First-principles data

Compound & Space group & Case & lab value & Theory & Remark & Result \\
\hline
HfSi2O6 & C2, monoclinic & in the unit cell of GeSi2O6 & - & PBE & - & average nearest-neighbor distance ⟨dNN⟩ 1.659 Å; average nearest-neighbor distance at the 4-coordinate Hf site 1.937 Å \\
W2Nb3 & Fmmm, orthorhombic & - & - & PBEsol & - & bulk modulus B 230 GPa \\
Ta2S5 & C2/m & - & - & RPBE & - & Hill shear modulus 13.35 GPa; VRH-averaged elastic modulus E 34.67 GPa; νH 0.299; polycrystalline longitudinal sound velocity 3.468 km s⁻¹; transverse wave speed cT in a polycrystalline solid 1.858 km s⁻¹; θD from the mean sound velocity 194.5 K \\
TaAgCo2 & P4/mmm, tetragonal & - & - & r2SCAN & doubtful & density of states within about 0.2 eV of the Fermi energy 0.153 states/eV per atom \\
Ti2NbN3 & C2/m, monoclinic & (001) biaxial strain, ε = -2% & - & MACE-MPA-0 (machine-learned potential) & - & volume per atom 9.8 A^3/atom \\
lambda-manganese(IV) oxide & - & - & MnO2 (phase not stated): formation enthalpy -525 kJ/mol & PBE & - & E_form -1.64 eV atom⁻¹ \\
SrAg2Zn2 & I4/mmm, tetragonal & - & - & LDA & - & volume per atom 20.0 A^3/atom \\
PtAu7 & Fm-3m, cubic & - & - & r2SCAN & - & computed Eg 0.00 eV \\
Ga2Al2PAs3 & Cm, monoclinic & +1% [100] uniaxial strain & - & r2SCAN & - & volume per atom 22.3 A^3/atom \\
SrMgOS & R3m, rhombohedral & under 8 GPa & - & PBE & - & harmonic average of the effective mass of holes over crystal directions 0.632 m_0 \\
Ti4S3SeTe4 & P3m1, trigonal & - & - & rev-vdW-DF2 & - & computed Eg 0.00 eV \\
Pd4Ni2Si3 & Amm2, orthorhombic & - & - & PET-OMat-S (machine-learned potential) & - & E_form -0.64 eV atom⁻¹ \\
cubic diamond (carbon) & - & (001) biaxial strain, ε = +2% & - & LDA & - & strain energy 15.38 meV per atom; average in-plane stress (σxx + σyy)/2 (tensile > 0) 21.61 GPa \\
pyrochlore bismuth tin oxide & - & (001) biaxial strain, ε = +4.5% & - & PBEsol & - & strain energy 45.25 meV per atom; average in-plane stress (σxx + σyy)/2 (tensile > 0) 11.54 GPa \\
Pb2Si & Imm2, orthorhombic & -0.75% [100] uniaxial strain & - & MACE-MPA-0 (machine-learned potential) & - & volume per atom 33.7 A^3/atom \\
NiCu8Pt3 & I-4m2, tetragonal & - & - & PBE & doubtful & density of states within about 0.4 eV of the Fermi energy 0.593 states/eV per atom \\
Ge6SSe2Te3 & C2/m & - & - & HSE06@PBE & - & computed minimum direct energy gap 0.439 eV \\
PbGa2O4 & Cc, monoclinic & (001) biaxial strain, ε = -0.75% & - & PBE & - & longest Pb bond length in the first coordination shell 2.434 Å; strain perpendicular to the (001) plane 0.487 % \\
Cs2AuPI6 & P4/mmm, tetragonal & - & - & MACE-MPA-0 (machine-learned potential) & - & E_form -0.78 eV atom⁻¹ \\
Mg2SnZn2O5 & R3m, rhombohedral & - & - & MACE-MPA-0 (machine-learned potential) & without LO-TO splitting & highest phonon wavenumber at q = 0 (without LO–TO splitting) 560 cm-1 \\
Sn2Ge2S3Se3 & C2/m & - & - & PBEsol & - & density of states within about 0.2 eV of the Fermi energy 0.372 states/eV per atom \\
MgZn5O6 & P3m1, trigonal & - & - & PBE & - & harmonic average of the effective mass of holes over crystal directions 0.593 m_0 \\
MnSnO4 & Cmmm & - & - & revPBE & doubtful: the gap is so narrow that the bands may be inverted & CBM effective mass 0.36 m_0 \\
SnPbGe2Se4 & Pm & +1.5% biaxial strain in the (001) plane & - & rVV10 & - & volume per atom 28.0 A^3/atom \\
SnGe2O6 & C2, monoclinic & (010) biaxial strain, ε = -1% & - & PBEsol & doubtful & average nearest-neighbor distance ⟨dNN⟩ 1.788 Å; shortest center-to-vertex distance in the O coordination polyhedron 1.760 Å \\
Cd3S2Se & I-4m2, tetragonal & - & - & Stillinger-Weber (force field) & - & Hill shear modulus 37.69 GPa; VRH-averaged elastic modulus E 93.06 GPa; C11 111.2 GPa; C12 26.46 GPa; C13 37.52 GPa; C33 100.4 GPa \\
PtPd2NiSi4 & Pm, monoclinic & +2% [100] uniaxial strain & - & MACE-MPA-0 (machine-learned potential) & - & strain energy 2.957 meV per atom; uniaxial stress (+ tensile, − compressive) 3.278 GPa \\
Pb2SSe & P4/mmm & +1.2% biaxial strain in the (110) plane & - & LDA & - & strain energy 3.611 meV per atom; average in-plane stress (σxx + σyy)/2 (tensile > 0) 1.864 GPa \\
MnZn3 & P-6m2, hexagonal & - & MnZn3 (Pm-3m): volume 14.38 Å³/atom (diffraction) & PBE & not the ground state & volume per atom 13.9 A^3/atom \\
MoCr2BiO8 & C2/m, monoclinic & - & - & PBE+U & - & total magnetic moment per atom 0.42 Bohr magnetons per atom \\
InN & F-43m & - & InN (P63mc): volume 15.39 Å³/atom (diffraction) & MACE-MPA-0+D3(BJ) (machine-learned potential) & - & volume per atom 15.8 A^3/atom \\
B2 WMo & Pm-3m, cubic & - & - & CHGNet 0.3.0 (machine-learned potential) & - & energy relative to the Cmm2 phase -11.67 meV per atom \\